Lattice constant a, by material and method

### boron carbide (B13C2)
| source | value | notes |
|---|---|---|
| PBE | 5.656 Å | calculated |
| r²SCAN | 5.648 Å | calculated |
| experiment | 5.67 Å | - |
| experiment | 5.633 Å | rhombohedral, 300 K, X-ray diffraction |

### LaAlH6 (R-3m)
| source | value | notes |
|---|---|---|
| PBEsol | 6.427 Å | calculated |
| experiment | 6.527 Å | powder, diffraction refinement |

### RbAuF6 (R-3)
| source | value | notes |
|---|---|---|
| r²SCAN | 7.623 Å | calculated |
| HSE06 | 7.799 Å | calculated |
| experiment | 7.638 Å | powder X-ray diffraction |

### L12 MnPt3
| source | value | notes |
|---|---|---|
| r²SCAN | 3.909 Å | calculated |
| LDA | 3.838 Å | calculated |
| PBE | 3.926 Å | calculated |
| PBEsol | 3.872 Å | calculated |
| experiment | 3.9 Å | diffraction |
| experiment | 3.89 Å | - |
| experiment | 3.897 Å | diffraction |

### Rb3TaO8 (I-42m)
| source | value | notes |
|---|---|---|
| PBEsol | 7.063 Å | calculated |
| LDA | 6.927 Å | calculated |
| r²SCAN | 7.102 Å | calculated |
| experiment | 7.062 Å | single crystal, 293 K, single-crystal X-ray diffraction |
| experiment | 7.06 Å | K3CrO8 type |
| experiment | 7.063 Å | powder X-ray diffraction |

### NbFe6Ge6 (P6/mmm)
| source | value | notes |
|---|---|---|
| PBE | 5.024 Å | calculated |
| PBEsol | 4.918 Å | calculated |
| experiment | 5.013 Å | 300 K, powder neutron diffraction |
| experiment | 5.01 Å | powder, neutron diffraction |

### MnPd5P (P4/mmm)
| source | value | notes |
|---|---|---|
| PBEsol | 3.877 Å | calculated |
| experiment | 3.899 Å | tetragonal anti-CeCoIn5 type, 300 K, single-crystal XRD |

### ilmenite MnNiO3 (R-3)
| source | value | notes |
|---|---|---|
| PBE+U | 4.978 Å | calculated |
| experiment | 4.905 Å | ilmenite, 298 K |
| experiment | 4.901 Å | ilmenite, 298 K |
| experiment | 4.905 Å | ilmenite |

### RbAu5 (P6/mmm)
| source | value | notes |
|---|---|---|
| LDA | 5.686 Å | calculated |
| r²SCAN | 5.845 Å | calculated |
| PBEsol | 5.77 Å | calculated |
| experiment | 5.762 Å | diffraction |

### Ta4Co2N (Fd-3m)
| source | value | notes |
|---|---|---|
| PBE | 11.6 Å | calculated |
| experiment | 11.53 Å | eta (filled Ti2Ni type) |

### CdHgC4N4Se4 (I-4)
| source | value | notes |
|---|---|---|
| r²SCAN | 11.78 Å | calculated |
| experiment | 11.658 Å | X-ray diffraction |
| experiment | 11.649 Å | 291 K, diffraction |

### Eu2IrGa3 (P63/mmc)
| source | value | notes |
|---|---|---|
| PBE+U | 5.74 Å | calculated |
| experiment | 5.678 Å | 293 K, diffraction |

### CuAu-ordered CuInS2 (P-4m2)
| source | value | notes |
|---|---|---|
| PBEsol | 3.903 Å | calculated |
| HSE06 | 3.949 Å | calculated |
| r²SCAN | 3.932 Å | calculated |
| experiment | 3.932 Å | single crystal, single-crystal X-ray diffraction |

### 51R-SiC
| source | value | notes |
|---|---|---|
| r²SCAN | 3.078 Å | calculated |
| PBEsol | 3.079 Å | calculated |
| PBE | 3.095 Å | calculated |
| experiment | 3.073 Å | 51R |

### LaZn5 (P6/mmm)
| source | value | notes |
|---|---|---|
| PBEsol | 5.358 Å | calculated |
| PBE | 5.462 Å | calculated |
| experiment | 5.43 Å | Zn5Ca type |
| experiment | 5.44 Å | D2d |

### NaFeAs (P4/nmm)
| source | value | notes |
|---|---|---|
| PBE | 3.954 Å | calculated |
| PBEsol | 3.867 Å | calculated |
| experiment | 3.949 Å | anti-PbFCl structure, Na-deficient |
| experiment | 3.947 Å | tetragonal 111-type |
| experiment | 3.949 Å | tetragonal, powder, diffraction |
| experiment | 3.945 Å | tetragonal, above structural transition at 52 K |